First-principles data

Formula & Symmetry & System & experimental value & Theory & Remark & Result \\
\hline
Bi$_{3}$Sb$_{5}$S$_{6}$Se$_{6}$ & - & two-dimensional structure & - & rVV10 & doubtful & ionization energy 5.43 eV \\
orthorhombic MoGe$_{2}$ & - & (0 1 0)-oriented surface, 5.2 Å film & - & PBE & - & mean distance to the nearest neighbour 2.531 Å; distance between the film's outermost nuclei 3.973 Å; shortest distance between two atoms 2.447 Å \\
Te & Pm$\bar{3}$m & - & Te (P3121): volume 33.94 Å³/atom (diffraction) & PBEsol & - & volume 31.3 Å³/atom \\
Ga$_{2}$AlNP$_{2}$ & Imm2 & (1 0 0)-oriented surface, 7.3 Å film & - & PET-MAD-S 1.6 (machine-learned potential) & - & surface energy 0.91 J/m2 \\